Simulation summary

Ca1 Pb2 Te3 in Immm, no. 71, fixed CaSn$_{2}$Te$_{3}$ cell
functional: DD-RSH-CAM
computed E$_{g}$^dir: 1.660 eV

F6 Nb1 Pb1 in Fm-3m, no. 225
functional: DFT-LDA
atomic volume: 20.6 Å3/atom

orthorhombic-I ZrO$_{2}$, +1.6% isotropic strain within the (001) plane
functional: rigid-ion Morse (force field)
E$_{strain}$: 9.238 meV atom⁻¹
mean in-plane stress σ$_{∥}$ (positive = tensile): 8.056 GPa

Hf1 Sn1 Ta1 Te6 in P3m1, no. 156
functional: r²SCAN+D3(BJ)
calculated density: 7.600 g/cm³
average nearest-neighbor distance ⟨d$_{NN}$⟩: 2.870 Å
lattice parameter along the a axis: 3.930 Å
lattice parameter c: 20.32 Å
average distance from the Te site to its 3 nearest neighbors: 2.870 Å

Au2CdSiSeTe3 in P1
functional: PET-MAD-S 1.6 (machine-learned potential)
atomic volume: 30.7 Å3/atom

Cs2Rb2HgSb2 in R-3m
functional: HSE
electron effective mass: 0.28 m₀

CrRh2Pb in I4/mmm
functional: PBEsol+SOC
total magnetic moment per atom: 0.00 μ_B/atom

Au2 Cu1 in Fmmm, no. 69, atomic ordering with I4/mmm symmetry
functional: r²SCAN
N(E) within ~0.4 eV of E$_{F}$: 0.272 states/eV per atom

Fe2 Pd7 Pt3 in C2/m, no. 12, shear strain of +3.6% between the [010] and [100] directions
functional: r²SCAN
N(E) within ~0.4 eV of E$_{F}$: 0.829 states/eV per atom
spin polarisation of the electronic states near the Fermi level: -29.42 %
highest spin moment of any atom: 3.483 μB

Ba1 Co1 Zn3 in Pm-3m, no. 221
functional: OFR2
N(E) within ~0.2 eV of E$_{F}$: 0.499 states/eV per atom

Pb4TaNbO9 in P3c1
functional: HSE
computed E$_{gap}$: 3.01 eV

CoPd7 in Fm-3m
functional: GGA-PBEsol
remark: without LO-TO splitting
highest optical phonon frequency at Γ: 250 1/cm

Be1 Ge1 I6 K1 Na1 in R3, no. 146
functional: GGA-PBEsol
E$_{f}$: -0.95 eV atom⁻¹

Ba2PdS in Imma
functional: PET-OMat-S (machine-learned potential)
polycrystalline transverse sound velocity: 1.880 km s⁻¹
elastic Debye temperature θ$_{D}$: 191.3 K

Ga2 Se1 Te1 in P-6m2, no. 187
functional: BLYP+D3(BJ)
remark: doubtful: it relaxed to a cell whose proportions differ from the given one's by over 8%; without LO-TO splitting
highest optical phonon frequency at Γ: 307 1/cm

Bi4 Cs1 K1 Mg4 Na2 in I4mm, no. 107
functional: HSE
atomic volume: 34.5 Å3/atom

Pd4Ag2Au3 in Immm
functional: GGA-PBEsol
atomic volume: 15.7 Å3/atom

Sb3 Te4 in R-3m, no. 166, 4.5 GPa
functional: DFT-LDA
N(E) within ~0.2 eV of E$_{F}$: 0.466 states/eV per atom

Zr4PdPtNi2Si4 in Pm
functional: GGA-PBEsol
atomic volume: 17.2 Å3/atom

Mg1 Te2 Zn1 in Pmn2$_{1}$, no. 31
functional: HSE
computed E$_{g}$^dir: 2.602 eV

Bi2 Nb1 Si2 Zr1 in P4mm, no. 99, -1.2% [001] uniaxial strain
functional: mBEEF
E$_{strain}$: 1.403 meV atom⁻¹
longitudinal stress in uniaxial tension (+) or compression (−): -1.693 GPa

C$_{4}$H$_{21}$NO$_{6}$ in P2$_{1}$/m, no. 11, 0.5 GPa
functional: DFT-LDA
remark: doubtful: the cell isn't fully relaxed
atomic volume: 6.4 Å3/atom
experiment: C4H21NO6 (P21/m) at ambient pressure: volume = 8.44 Å³/atom (190 K, diffraction)

GaLuO3 in P2/m
functional: GAM
atomic volume: 19.8 Å3/atom

N4 Rb2 Ti1 W1 in I-4, no. 82, fixed K$_{2}$TiWN$_{4}$ cell
functional: r²SCAN
elastic modulus C$_{11}$: 152.4 GPa
elastic modulus C$_{12}$: 55.69 GPa
elastic modulus C$_{13}$: 64.45 GPa
elastic modulus C$_{33}$: 98.86 GPa
elastic modulus C$_{44}$: -113.5 GPa